DFT results

Q: What does PBE0@PBE give for an ultrathin sheet of ordered Sb2Se0.5Te2.5 (+2% biaxial strain in its plane)?
A: The electron affinity is 4.31 eV.

Task: estimate the DFT-r2SCAN result for Co8Nb3Ti (P-4m2).
Answer: near-Fermi-level density of states (DOS, window half-width ≈ 0.4 eV) 1.366 states/eV per atom

Q: What does DFT-r2SCAN give for Cd4BeSe2Te3 (Cm) (+1% uniaxial strain along [001])?
A: The maximum distance from Cd to its first-shell neighbors is 2.846 Å and the average strain perpendicular to the loading direction is -0.391 %.

Task: estimate the DFT-PBE result for Al2GaYN4 (P3m1).
Answer: hole effective mass (harmonic mean over directions) 0.885 m_0

Q: What does PET-MAD-S 1.6 (machine-learned potential) give for ordered Sn0.5Ge0.25Si0.25 (P-4m2)?
A: The elastic constant C44 is 32.00 GPa, the Poisson's ratio (Voigt–Reuss–Hill average) is 0.304, the Vickers hardness (empirical model) is 3.681 GPa, the polycrystalline longitudinal sound velocity is 4.168 km/s, the isotropic aggregate VS is 2.212 km/s and the Debye temperature from elastic wave velocities is 241.9 K.

Task: estimate the PET-OMat-S+D3(BJ) (machine-learned potential) result for SnGeSiN4 (Cm) (-1% biaxial strain in the (001) plane).
Answer: energy relative to the unstrained structure 3.564 meV per atom and average in-plane normal stress (+ tensile, − compressive) -5.570 GPa

Task: estimate the DFT-PBE result for Ge5Si9 (R3m).
Answer: formation enthalpy 0.02 eV per atom

When KMnSb (P4/nmm) is measured, the ordered moment is 4.1 μB (powder, for Mn, 11 K, neutron diffraction).
Task: estimate the PBE+U result for KMnSb (P4/nmm).
Answer: maximum spin magnetic moment on a single atom 4.494 Bohr magnetons

Experiment gives AlCo (Pm-3m) a Young's modulus of 294 GPa (B2).
Task: estimate the DFT-PBEsol result for B2 AlCo.
Answer: near-Fermi-level density of states (DOS, window half-width ≈ 0.2 eV) 0.417 states/eV per atom, mean carrier speed at the Fermi energy 3.270 10⁵ m/s, GH 118.6 GPa, Hill-averaged Young's modulus 295.7 GPa, elastic constant C11 303.2 GPa and elastic constant C12 139.7 GPa

Q: What does DFT-PBE give for ordered ZnSe0.25Te0.75 (I-42m)?
A: The calculated Eg^dir is 1.083 eV.

Q: What does DFT-PBEsol give for ordered InGa0.5Al0.5S3 (Cm) (+1% biaxial strain in the (010) plane)?
A: The calculated band gap Eg is 0.98 eV.

Task: estimate the DFT-PBE result for PbAu2BaO4 (C2/m) (-0.75% biaxial strain in the (001) plane).
Answer: a 12.34 Å, lattice parameter b 3.777 Å, lattice constant c 6.981 Å, crystallographic density Dx 8.297 g cm⁻³, mean nearest-neighbour distance 2.103 Å and shortest Ba nearest-neighbour distance 2.643 Å

As measured, CrLaGe3 (P63/mmc) has a saturation moment per atom of 0.25 μB (hexagonal).
Task: estimate the DFT-r2SCAN result for CrLaGe3 (P63/mmc).
Answer: total magnetic moment per atom 0.31 Bohr magnetons per atom

Task: estimate the DFT-r2SCAN result for WVN2 (Pmm2) (at 10 GPa).
Answer: atomic volume 9.2 Å³ per atom

Q: What does DFT-HSE06 give for CsRbTeI6 (F-43m) (+4.5% uniaxial strain along [001])?
A: The calculated Eg^dir is 2.203 eV.

Task: estimate the DFT-PBE result for KScSn2O6 (Pmm2) (+1.5% biaxial strain in the (010) plane).
Answer: atomic volume 14.4 Å³ per atom

Q: What does HSE06@PBE give for Mg2ZnO3 (P-3m1) (+3% uniaxial strain along [0001])?
A: The calculated band gap Eg is 4.43 eV.

Task: estimate the DFT-PBEsol result for RuHfPb2O6 (I4/m) (-1.2% biaxial strain in the (110) plane).
Answer: lattice constant c 7.975 Å, crystallographic density Dx 10.37 g cm⁻³, mean nearest-neighbour distance 2.099 Å, shortest Hf nearest-neighbour distance 2.033 Å, maximum distance from Hf to its first-shell neighbors 2.075 Å and εzz (z normal to the (110) plane) 0.788 %

Task: estimate the MACE-MPA-0 (machine-learned potential) result for Nb2HfO6 (I4/mmm) (remark: without LO-TO splitting).
Answer: highest Γ-point phonon frequency 610 cm-1

Q: What does DFT (LDA) give for ZrNbSi2O8 (I-4m2) (remark: doubtful: it includes the strain energy of another functional's geometry)?
A: The formation enthalpy is -3.23 eV per atom.

Measurements on unstrained SiC (4H, P63mc) find a hole mass of 1 m_e (300 K).
Q: What does DFT-PBEsol give for 33R-SiC (R3m) (-1.6% uniaxial strain along [0001])?
A: The hole effective mass (harmonic mean over directions) is 0.520 m_0, the energy relative to the unstrained structure is 4.486 meV per atom and the applied uniaxial stress (σ > 0 for tension) is -8.755 GPa.

Task: estimate the DFT-PBEsol result for Pb2SiSe4 (P21/c) (+1.5% biaxial strain in the (001) plane).
Answer: energy relative to the unstrained structure 0.772 meV per atom, average in-plane normal stress (+ tensile, − compressive) 0.329 GPa and hole effective mass (harmonic mean over directions) 0.639 m_0

Q: What does DFT-PBEsol give for MoTiS5 (Pmn21) (remark: doubtful: the cell's symmetry or starting geometry may have kept it from a lower structure)?
A: The near-Fermi-level density of states (DOS, window half-width ≈ 0.4 eV) is 0.466 states/eV per atom.

Task: estimate the PBE+D3(BJ) result for Se (C2/m) (remark: doubtful).
Answer: near-Fermi-level density of states (DOS, window half-width ≈ 0.2 eV) 0.171 states/eV per atom

Task: estimate the DFT-PBEsol result for RhRu5 (C2/m) (+2.4% biaxial strain in the (001) plane).
Answer: near-Fermi-level density of states (DOS, window half-width ≈ 0.2 eV) 1.095 states/eV per atom, energy relative to the unstrained structure 32.57 meV per atom and average in-plane normal stress (+ tensile, − compressive) 15.89 GPa

Task: estimate the revPBE result for KTlAl2F8 (Cmmm) (-1% biaxial strain in the (001) plane).
Answer: conduction-band effective mass 0.75 m_0

Q: What does DFT-PBEsol give for In4B4As3Sb5 (Pmm2)?
A: The near-Fermi-level density of states (DOS, window half-width ≈ 0.4 eV) is 0.202 states/eV per atom.

Q: What does PET-OMat-S (machine-learned potential) give for TaSi4C5 (R3m)?
A: The GH is 112.2 GPa, the Hill-averaged Young's modulus is 283.7 GPa, the elastic constant C11 is 409.4 GPa, the elastic constant C12 is 103.0 GPa, the elastic constant C13 is 79.91 GPa and the elastic constant C33 is 464.7 GPa.

Q: What does PBE+D3(BJ) give for wurtzite InN (P63mc) (+1.5% biaxial strain in the (0001) plane, other dimensions held)?
A: The energy relative to the unstrained structure is 6.140 meV per atom and the average in-plane normal stress (+ tensile, − compressive) is 3.957 GPa.

As measured, ZrSiO4 (I41/amd) has a volume of 10.94 Å³/atom (diffraction).
Task: estimate the MACE-MPA-0 (machine-learned potential) result for ZrSiO4 (P21212).
Answer: atomic volume 10.3 Å³ per atom

Q: What does DFT-PBE give for MgZn5O6 (P31m) (-1% biaxial strain in the (10-10) plane)?
A: The energy relative to the unstrained structure is 1.429 meV per atom and the average in-plane normal stress (+ tensile, − compressive) is -1.728 GPa.

Experimentally, unstrained HfO2 (P21/c) has a volume of 11.53 Å³/atom (diffraction).
Q: What does DFT-PBEsol give for rutile HfO2 (+2% uniaxial strain along [110])?
A: The atomic volume is 12.5 Å³ per atom.